Simulation summary

crystal  space group  case  theory  result  measured
KS2Y  R-3m  -  LDA  theoretical VBM–CBM gap 2.16 eV  KS2Y (R-3m): band gap 4.01 eV (doped, band edge in photoluminescence excitation)
potassium silicofluoride  Fm-3m  -0.5% biaxial strain in the (111) plane  LDA  lattice parameter along the a axis 7.772 Å; theoretical density 3.116 g/cm³; average nearest-neighbor distance 1.930 Å; shortest K–X distance (X in the first shell) 2.751 Å; longest K bond length in the first coordination shell 2.767 Å; strain component in the direction normal to (111) 0.443 %  unstrained K2SiF6 (Fm-3m): a = 8.142 Å (diffraction); unstrained K2SiF6 (cubic, Fm-3m): density 2.66 g/cm³
Cu2InGaSe4  I-4  +1.5% biaxial strain in the (001) plane  PBEsol  theoretical VBM–CBM gap 0.00 eV  -
Al7Rh  Pmmm  -  PBEsol  electronic DOS in a window of about ±0.2 eV centered on the Fermi energy 0.319 states/eV per atom  -